DFT results

* Co$_{2}$Si$_{3}$Ti$_{3}$ (space group Cmcm), ε_[010] = +2.4%, uniaxial: GGA-PBEsol volume per atom 13.4 Å^3/atom
* AgAuK$_{2}$S$_{2}$ (space group P$\bar{6}$m2): HSE volume per atom 25.3 Å^3/atom
* Nb2Co3Si (space group P63/mmc): SOGGA volume per atom 12.3 Å^3/atom
* AuCu3 (space group I4/mmm), +3% uniaxial strain along [001]: r²SCAN volume per atom 13.2 Å^3/atom [expt.: unstrained AuCu3 (Pm-3m): volume 13.08 Å³/atom (diffraction)]
* Fe$_{7}$Ni$_{9}$ (space group I4/mmm): SevenNet-0 (machine-learned potential) (remark: not the ground state; doubtful: it relaxed to a cell whose proportions differ from the given one's by over 8%) volume per atom 11.2 Å^3/atom
* Sr2BaPBi (space group P4/mmm): r²SCAN volume per atom 40.7 Å^3/atom
* Pb2SeTe (space group Fd-3m): GAM volume per atom 35.5 Å^3/atom
* Al$_{3}$Cu$_{3}$Ni (space group R3m): r²SCAN volume per atom 12.7 Å^3/atom
* Ag2SiSe3 (space group Cmc21): SevenNet-0 (machine-learned potential) volume per atom 25.4 Å^3/atom
* Sc4Al3N7 (space group R3m): PET-OMAD-S (machine-learned potential) volume per atom 9.9 Å^3/atom
* B$_{3}$Ga$_{4}$N$_{7}$ (space group R3m): PET-OMat-S (machine-learned potential) volume per atom 9.2 Å^3/atom
* CN$_{2}$Nb$_{2}$W$_{2}$ (space group P1): GGA-PBEsol volume per atom 11.4 Å^3/atom
* As$_{4}$BiLa$_{5}$ (space group I4/mmm): r²SCAN volume per atom 31.2 Å^3/atom
* HfZr3Pb2As2 (space group P-3m1), P-3m1 order with 17% unlike pairs: r²SCAN volume per atom 22.8 Å^3/atom
* F$_{6}$MoNaTl$_{2}$ (space group Fm$\bar{3}$m): HSE volume per atom 16.5 Å^3/atom [expt.: volume 16.17 Å³/atom (diffraction)]
* AuCu$_{8}$Pd$_{5}$ (space group Amm2): GGA-PBEsol (remark: doubtful: it relaxed to a cell whose proportions differ from the given one's by over 8%) volume per atom 12.9 Å^3/atom
* Cl$_{6}$CuKMn (space group P312): GGA-PBEsol (remark: doubtful) volume per atom 25.5 Å^3/atom
* CrNNb (space group P4/nmm), -0.8% biaxial strain parallel to (100): PET-OMat-S (machine-learned potential) volume per atom 11.3 Å^3/atom [expt.: unstrained CrNNb (P4/nmm): volume 11.36 Å³/atom (diffraction)]
* Ag3CuRu2 (space group Amm2), +0.75% biaxial strain in the (001) plane: CHGNet 0.3.0 (machine-learned potential) volume per atom 16.0 Å^3/atom
* Bi$_{2}$O$_{4}$Sr (space group R$\bar{3}$m): HSE06+D3 volume per atom 19.5 Å^3/atom
* Mg$_{2}$O$_{4}$Sn (space group C2/m): MACE-MPA-0 (machine-learned potential) volume per atom 11.9 Å^3/atom
* HfV3O6 (space group R-3), -1.6% biaxial strain in the (0001) plane: GGA-PBEsol volume per atom 11.5 Å^3/atom
* AsBa$_{2}$InP (space group P2$_{1}$/m), at 0.5 gigapascals: r²SCAN volume per atom 32.8 Å^3/atom
* Hf$_{2}$S$_{4}$Se$_{2}$Ti (space group Cm), -0.5% biaxial strain parallel to (001): MACE-MPA-0+D3(BJ) (machine-learned potential) volume per atom 21.3 Å^3/atom
* Ge$_{4}$N$_{8}$PbSi (space group I$\bar{4}$), ε_[001] = -1.6%, uniaxial: r²SCAN volume per atom 11.9 Å^3/atom
* C4H8N2O3 (space group P21), at 1 GPa: r2SCAN+D3(BJ) volume per atom 7.5 Å^3/atom [expt.: C4H8N2O3 (P21) at ambient pressure: volume 8.03 Å³/atom (90 K, diffraction)]
* TaTiAlMo5 (space group I4mm): GGA-PBEsol volume per atom 15.5 Å^3/atom
* InO$_{3}$Sn (space group P$\bar{3}$1m): GGA-PBEsol volume per atom 17.1 Å^3/atom
* ordered Pb$_{3}$Zn$_{2}$Se$_{2}$Te$_{0.5}$S$_{2.5}$ (space group Pm): PET-MAD-S 1.6 (machine-learned potential) volume per atom 26.4 Å^3/atom
* MgCo4Ga3 (space group R-3m): PET-OMat-S (machine-learned potential) volume per atom 12.2 Å^3/atom
* Nb2Rh2AlSb (space group I-42d): PET-OMAD-S (machine-learned potential) volume per atom 18.4 Å^3/atom
* Al$_{4}$CuRh (space group Cmmm): GGA-PBEsol volume per atom 14.1 Å^3/atom